According to PBEsol, an isolated sheet of MoS₆W₂ (in-plane strain: -0.5%, biaxial) has an ionization energy of 5.80 eV.

According to PBE, Bi-IV in Cmce (+1.8% shear strain between [010] and [100]) has a mean distance to the nearest neighbour of 3.312 Å, a shortest distance from Bi to its first shell of neighbours of 3.292 Å and a longest distance from Bi to its first shell of neighbours of 3.833 Å.

At the PBEsol level, ordered Si₁.₅Ge₀.₅C in Cm, monoclinic (under an applied pressure of 9 GPa) shows a longest distance from Si to its first shell of neighbours of 2.416 Å and a change in volume of -11.09 %.

At the PET-OMat-S (machine-learned potential) level, Ti3C2Ge in P63/mmc (at 3 GPa) shows a volume of 12.2 Å³/atom.

According to WC, TiAl3-type Pd₃V (using the TaPd₃ cell parameters) has a density of states within about 0.2 eV of the Fermi level of 0.873 states/eV per atom, a mean Fermi velocity of 2.885 10⁵ m/s, a spin polarisation near the Fermi level of 35.81 % and a largest spin moment on one atom of 0.666 μB.

According to RPBE, NiAs-type IrSn has a density of states within about 0.2 eV of the Fermi level of 0.421 states/eV per atom and a mean Fermi velocity of 7.121 10⁵ m/s.

At the PBE level, Al2InN3 in P-3m1 (-2% biaxial strain in the (0001) plane) shows a strain normal to the (0001) plane of 0.603 %.

At the HSE06 level, Nd₄O₈PbSr in Amm2, orthorhombic (biaxial ε∥ = +1.5%, (010) plane) shows a largest spin moment on one atom of 2.896 μB.

According to PBEsol, AlN (aluminum nitride) (uniaxially strained by -2.4% along [112̄0]) has a mean transverse strain of 0.592 %.

According to r2SCAN, Cl₂Cu₅F₃ in R3̄m, rhombohedral (under an applied pressure of 3 GPa) has a lattice constant a of 3.513 Å, a lattice constant c of 35.05 Å, a density of 5.927 g/cm³, a mean distance to the nearest neighbour of 2.303 Å and a mean distance from the Cu site to its 6 nearest neighbours of 2.347 Å.

According to PBE, alpha-quartz silica in P3₂21, trigonal (remark: without LO-TO splitting) has a top optical phonon of 1130 cm-1. Measurements on it find a highest zone-centre phonon of 1157 cm⁻¹ (1.5 K, infrared reflectivity fit).

According to r2SCAN, InO₃Sc in P6₃/mmc, hexagonal has a mean electron mass of 0.36 m_e.

At the r2SCAN+D3(BJ) level, GeS₂ (germanium disulfide) in Ibam, orthorhombic (remark: without LO-TO splitting) shows a top optical phonon of 457 cm-1.

At the PBEsol level, Si₂TaTi in Cmmm, orthorhombic (-3% biaxial strain in (001), no Poisson relaxation) shows a lowest optical phonon at the zone centre (negative if imaginary) of 51.38 cm⁻¹.

At the LDA+U level, Cu2GaAlO4 in P-3m1 (+2.4% biaxial strain in the (10-10) plane) shows a theoretical band gap of 1.47 eV. In the lab, unstrained CuAl0.5Ga0.5O2 (alloy, R-3m) shows a band gap of 2.84 eV (optical absorption).

According to HSE06@PBE, an isolated sheet of ordered WSe₁.₅S₀.₅ (+2% uniaxial strain along the shortest lattice vector) has an ionization energy of 5.40 eV.

At the PBE+D3(BJ) level, ScVTe4 in P-6m2 shows a volume of 26.0 Å³/atom.

At the PBE level, B₄Nb₃Ni₁₀Sc₃ in Amm2, orthorhombic shows a largest spin moment on one atom of 0.000 μB.

According to PBE, PbSe (lead selenide) in Fm3̄m, cubic (under an applied pressure of 4 GPa) has a shear modulus (Hill average) of 31.39 GPa, a Young's modulus (Hill average) of 80.92 GPa, an elastic constant C11 of 161.3 GPa, an elastic constant C12 of 15.29 GPa, an elastic constant C44 of 16.38 GPa and a Poisson's ratio (Hill average) of 0.289. Experimentally, PbSe (Fm-3m) at ambient pressure has a shear modulus of 26.2 GPa (isotropic average of measured elastic constants), a Young's modulus of 65.2 GPa (300 K, from measured sound speeds, ultrasonic pulse-echo), a C12 of 19 GPa (300 K), a C44 of 15.9 GPa (300 K) and a Poisson's ratio of 0.27 (polycrystal). Experimentally, PbSe (rock salt, Fm-3m) at ambient pressure has a C11 of 123.7 GPa (298 K).

At the PBEsol level, BrCa₂Cl₅Rb₂ in Cmmm, orthorhombic shows a density of 2.713 g/cm³, a mean distance to the nearest neighbour of 2.861 Å, a lattice constant a of 10.64 Å, a lattice constant b of 11.00 Å, a lattice constant c of 5.315 Å and a mean distance from the Rb site to its 12 nearest neighbours of 3.805 Å.

At the PBE level, Mo₂Ti in Fmmm, orthorhombic shows a longest distance from Ti to its first shell of neighbours of 2.775 Å.

At the PBE+D3(BJ) level, As₅In₆P in P3m1, trigonal (remark: doubtful: it includes the strain energy of another functional's geometry) shows an energy of formation of -0.17 eV/atom.

At the rigid-ion Morse (force field) level, rutile SnO2 in P42/mnm (-0.75% biaxial strain in the (110) plane) shows a volume of 11.8 Å³/atom. In experiments on unstrained SnO2 (P42/mnm), the volume is 11.91 Å³/atom (diffraction).

At the PET-OMat-S (machine-learned potential) level, RuCuAl4 in I422 shows a lowest optical phonon at the zone centre (negative if imaginary) of 101.5 cm⁻¹.